Calculated properties

PbMgSe2 (space group #156); PET-MAD-S 1.6 (machine-learned potential); softest optical mode frequency at q = 0 (negative if unstable): -29.11 cm^-1
Sn3GeSSe7, sheet, -1% biaxial strain in its plane; DFT (PBEsol); harmonic mean of the directional hole effective masses: 0.339 mₑ; total energy per atom referenced to zero strain: 2.465 meV atom⁻¹; mean in-plane 2D stress (positive = tensile): -0.917 N/m
tetragonal strontium magnesium molybdenum oxide, uniaxial strain ∥ [100]: +1.2%; PET-OMat-S (machine-learned potential) (remark: without LO-TO splitting); highest-frequency Γ mode without LO–TO splitting: 772 cm^-1
aluminium antimonide; DFT (PBE); theoretical Eg: 1.2 eV [experiment: band gap 1.63 eV (zincblende)]
MgCd2ZnS4 (space group #156), [11-20] axis strained by -3.6%, remaining dimensions unchanged; DFT (PBEsol) (remark: without LO-TO splitting); highest-frequency Γ mode without LO–TO splitting: 393 cm^-1
GeBi2S2Te2 (space group R3m); r2SCAN+rVV10 (remark: doubtful: it includes the strain energy of another functional's geometry); ΔHf: -0.2 eV atom⁻¹
FePt2Ni4 (space group R-3m), -2.4% biaxial strain in the (0001) plane, other dimensions held; DFT (PBE); theoretical Eg: 0.0 eV
Ta2O5 (space group Cmmm), +2% biaxial strain in the (100) plane, other dimensions held; HSE06@PBE; theoretical Eg^dir: 4.423 eV [experiment: unstrained Ta2O5 (Amm2): band gap 4.0 eV (powder, diffuse reflectance)]
ZrMoS4 (space group Cm); r2SCAN+rVV10 (remark: doubtful: it includes the strain energy of another functional's geometry); ΔHf: -1.2 eV atom⁻¹
WSeTe, two-dimensional (2D) nanosheet, in-plane uniaxial ε = -1%, ⊥ shortest lattice translation; hybrid DFT (HSE06); electron affinity: 3.2 eV
stannous selenide (space group #221); DFT (PBEsol); D_calc: 7.029 g/cm3; mean nearest-neighbour (NN) spacing: 3.119 Å; lattice parameter a: 3.601 Å; closest interatomic contact involving tin: 3.119 Å [experiment: SnSe (orthorhombic, Pnma): density 6.179 g/cm³ (300 K)]
Co3MnFeSi3 (space group P-31m); DFT (PBE); lattice parameter a: 6.735 Å; c lattice constant: 4.789 Å
Ag (space group Fm-3m); optB88-vdW; average volume per atom: 18 Å³/atom [experiment: volume 17.05 Å³/atom (293 K, diffraction)]
AgPbAs (space group #131); PW91; density of states within about 0.2 eV of the Fermi energy: 0.258 states/eV per atom
IrCo2Ni (space group #166); DFT (PBE) (remark: not the ground state); net magnetization: 1.1 μB per atom
Bi2FeAlO6 (space group #146), uniaxial strain ∥ [0001]: +1%; PW91; maximum site-projected spin moment: 3.886 μ_B